SOGGA run on ordered In0.75Al0.25P (R3m, no. 160), cell parameters taken from In3AlAs4 finished: theoretical E_g = 0.5 eV; vs experiment: In0.75Al0.25P (alloy, P63mc): band gap = 2.05 eV (nanostructure, 300 K, cathodoluminescence)
GLLB-SC run on ordered Zn0.25Cd0.75Te (P-43m, no. 215) finished: theoretical E_g = 1.4 eV
mTASK run on ordered AlP0.4Sb0.6 (Imm2, no. 44) finished: theoretical E_g = 1.7 eV
B3PW91 run on AlBi2CrO6 (R3, no. 146) finished: theoretical E_g = 3.9 eV
HSE06 run on Ga2N4ScY (P4/mmm, no. 123) finished: theoretical E_g = 0.0 eV
TM run on Hf3ZrC4 (P-6m2) finished: theoretical E_g = 0.0 eV
DD-RSH-CAM run on AgZn2AlSe3S (Cm) finished: theoretical E_g = 3.0 eV
PBEsol+DMFT run on As4NbO4Ta3 (P1, no. 1) finished: theoretical E_g = 0.0 eV
LDA run on Ag5Sr (P6/mmm, no. 191) finished: theoretical E_g = 0.0 eV
RS-DDH run on Ruddlesden–Popper O7Sr3Ti2, +2.25% shear deformation between [100] and [001] finished: theoretical E_g = 3.8 eV; vs experiment: unstrained O7Sr3Ti2 (layered perovskite, I4/mmm): band gap = 3.2 eV
N12-SX run on GeTeZr (P4/nmm, no. 129) finished: theoretical E_g = 0.0 eV; vs experiment: band gap = 0 eV (tetragonal ZrSiS-type (PbFCl-type), metallic, no gap)
HSE06+D3(BJ) run on HfPt2S10Ta2 (C2/m, no. 12), +1.5% (100) biaxial strain, out-of-plane dimension fixed finished: theoretical E_g = 0.0 eV